{"formula": "WC-type RuB", "case": "(10-10) in-plane biaxial strain of +2%, no out-of-plane cell relaxation", "xc": "HSE06", "remark": "without LO-TO splitting", "top zone-centre optical mode [cm⁻¹]": 503}
{"formula": "ZrTiGeS6", "sg": "P3m1", "xc": "rVV10", "isotropic shear modulus μ (Hill approximation) [GPa]": 24.15, "VRH-averaged elastic modulus E [GPa]": 60.45, "single-crystal elastic constant C11 [GPa]": 131.6, "single-crystal elastic constant C12 [GPa]": 35.18, "single-crystal elastic constant C13 [GPa]": 13.28, "single-crystal elastic constant C33 [GPa]": 41.67}
{"formula": "NbSi4C5", "sg": "I-4m2", "xc": "PET-OMAD-S (machine-learned potential)", "remark": "without LO-TO splitting", "top zone-centre optical mode [cm⁻¹]": 850}
{"formula": "Ba3As2", "sg": "P-3m1", "xc": "HSE06", "theoretical direct gap Eg,dir [eV]": 0.883}
{"formula": "MgCd2Be2Te5", "sg": "I-4m2", "case": "applied [001]–[110] shear of +3.38%", "xc": "PBEsol", "remark": "without LO-TO splitting", "top zone-centre optical mode [cm⁻¹]": 460}
{"formula": "Mg4AsSe2Cl", "sg": "I4/mmm", "xc": "r2SCAN+rVV10", "average volume per atom [Å^3/atom]": 20}
{"formula": "RbZnSb", "sg": "P6_3/mmc", "xc": "M06-SX", "theoretical direct gap Eg,dir [eV]": 1.082}
{"formula": "NaAg2BiBrCl5", "sg": "P1", "xc": "TM", "remark": "doubtful: it includes the strain energy of another functional's geometry", "ΔEf [eV atom⁻¹]": -1.0}
{"formula": "ZrSn2S5Se", "sg": "P3m1", "xc": "HSE06+D3(BJ)", "remark": "without LO-TO splitting", "top zone-centre optical mode [cm⁻¹]": 370}
{"formula": "chalcopyrite MgSnAs2", "xc": "HSE06", "average volume per atom [Å^3/atom]": 28}
{"formula": "α-PbO2-type CaCl2", "observed": "CaCl2 (Pnnm): refractive index = 1.52 (at 589 nm, 298 K)", "xc": "HSE06+BSE", "binding energy Eb of the lowest-energy direct exciton [eV]": 1.228, "excitation energy of the lowest-lying bright excitonic state [eV]": 5.995, "index of refraction n at a wavelength of 589 nm accounting for electron-hole attraction": 1.835}
{"formula": "BaMgIn2", "sg": "Fm-3m", "xc": "LDA", "theoretical Eg [eV]": 0.0}
{"formula": "In2Ga2AlSb5", "sg": "I-4m2", "xc": "r2SCAN", "electron effective mass m* [m_e]": 0.03}
{"formula": "Mg4Sb2O", "sg": "I4/mmm", "xc": "MS-PBEl", "ΔEf [eV atom⁻¹]": -1.0}
{"formula": "Cr2IrAu5", "sg": "I4/mmm", "xc": "PET-OMat-S (machine-learned potential)", "lowest zone-center optical phonon frequency (negative if imaginary) [cm⁻¹]": 47.13}
{"formula": "BaPdCuAl", "sg": "R3m", "xc": "PBEsol", "ρ × λ parallel to the c axis [10⁻¹⁶ Ω m²]": 41.61}
{"formula": "VMoTaO6", "sg": "P4_2nm", "xc": "MS0", "remark": "not the ground state; doubtful: it includes the strain energy of another functional's geometry", "ΔEf [eV atom⁻¹]": -2.5}
{"formula": "MgAl2O4", "sg": "Imma", "observed": "MgAl2O4 (Fd-3m): volume = 9.87 Å³/atom (diffraction)", "xc": "rigid-ion Morse (force field)", "average volume per atom [Å^3/atom]": 9}
{"formula": "LuCdPO", "sg": "R-3m", "xc": "r2SCAN+D3(BJ)-ATM", "ΔEf [eV atom⁻¹]": -1.9}
{"formula": "BiAsO4", "sg": "I41/a", "case": "-1% biaxial strain in the (110) plane", "observed": "unstrained BiAsO4 (tetrarooseveltite, scheelite type, I41/a): refractive index = 2.2 (at 589 nm, mean index)", "xc": "HSE06+BSE", "index of refraction n at a wavelength of 589 nm accounting for electron-hole attraction": 2.433}
{"formula": "MoVW2", "sg": "F-43m", "xc": "rSCAN", "average volume per atom [Å^3/atom]": 15}
{"formula": "Rb2KTeH", "sg": "P4/mmm", "case": "+2% [100] uniaxial strain", "xc": "r2SCAN", "lowest zone-center optical phonon frequency (negative if imaginary) [cm⁻¹]": 35.61, "mean high-frequency relative permittivity": 3.560, "isotropically averaged refractive index n(λ → ∞)": 1.887}
{"formula": "Sr2Lu2Cu2Se3S3", "sg": "Cm", "xc": "PET-OMAD-S (machine-learned potential)", "ΔEf [eV atom⁻¹]": -1.6}
{"formula": "CaYC4", "sg": "Cmmm", "xc": "RPA@r2SCAN", "remark": "doubtful: it includes the strain energy of another functional's geometry", "ΔEf [eV atom⁻¹]": -0.3}